| Compound | Symmetry | Method | Mean atomic volume [Å^3/atom] | observed |
|---|---|---|---|---|
| Mo₂₃Rh₄Al₃ | P4/nmm, no. 129 | r2SCAN meta-GGA | 15.2 | - |
| Au₃Ga₂ | P4₁32, no. 213 | r2SCAN meta-GGA | 17.2 | - |
| Pt₈Ag | P3̄1m, no. 162 | r2SCAN meta-GGA | 15.4 | - |
| Ag7MnTiV7O8F32 | P1 | HSEsol | 13.1 | - |
| MnFeO₂ | C2/m, no. 12 | r2SCAN+U | 10.6 | - |
| In₂Se₃ | R3m, no. 160 | rev-vdW-DF2 | 27.6 | volume 27.25 Å³/atom (diffraction) |
| Cs₂KCa₂F₇ | I4/mmm, no. 139 | r2SCAN+rVV10 | 19.2 | - |
| ScSbO₄ | Pnc2, no. 30 | r2SCAN+rVV10 | 11.5 | - |
| CsNi₂As₂ | I4/mmm, no. 139 | r2SCAN+rVV10 | 22.3 | - |
| Rb₅Ti₄O₆F₉ | P3̄m1, no. 164 | HSE06 hybrid DFT | 14.3 | - |
| Y₂TaO₄(PO₄) | I4̄m2, no. 119 | r2SCAN meta-GGA | 13.4 | - |
| KTa₈C₈ | I4/mmm, no. 139 | r2SCAN meta-GGA | 12.6 | - |
| Li₈Cd₄Sn₄S₁₅ | Pm, no. 6 | r2SCAN meta-GGA | 23.2 | - |
| Zn3BeSe4 | I-42m | r2SCAN+rVV10 | 20.9 | - |
| Ti₂Ga₅Ge | P4/nmm, no. 129 | r2SCAN meta-GGA | 15.5 | - |
| Y₂Sc₂HfN₅ | R3̄m, no. 166 | r2SCAN meta-GGA | 12.6 | - |
| CaAl₃ | Cmcm, no. 63 | r2SCAN meta-GGA | 20.9 | - |
| ordered Na₀.₅Li₀.₅Mg₂GaTe₄ | P4̄2m, no. 111 | r2SCAN+rVV10 | 32.6 | - |
| FeB-type YNi | - | r2SCAN meta-GGA | 20.1 | volume 20.34 Å³/atom (diffraction) |
| Pr₂Hf₂O₇ | Fd3̄m, no. 227 | r2SCAN meta-GGA | 14.0 | - |
| BaLa₅Sb₂Te₄ | P4/mmm, no. 123 | r2SCAN+rVV10 | 35.3 | - |
| Cu4ScSe4 | P-3m1 | r2SCAN meta-GGA | 19.1 | - |
| Th₂Hf₃ | Pbcm, no. 57 | r2SCAN meta-GGA | 26.5 | - |
| Au3Ti10N9 | P-3m1 | r2SCAN meta-GGA | 10.9 | - |
| Ba₂La₃Ti₃NbO₁₅ | P3c1, no. 158 | HSE06 hybrid DFT | 13.2 | - |
| Ca₄CdO₅ | R3̄m, no. 166 | r2SCAN+rVV10 | 13.5 | - |
| Ag7MnHfV7F48 | C2/m | r2SCANh | 15.4 | - |
| Ni₆CuZnN₂ | Pm3̄m, no. 221 | GGA-PBEsol | 10.1 | - |
| Mg₁₄BeAl | P4/mmm, no. 123 | r2SCAN meta-GGA | 21.2 | - |
| TlAgMgHgS4 | I-4 | r2SCANh | 24.8 | - |
| Bi₄Nb₁₀TcTeO₃₆ | P1̄, no. 2 | r2SCAN meta-GGA | 12.8 | - |
| Mn4GeSe8 | F-43m | r2SCAN meta-GGA | 22.5 | - |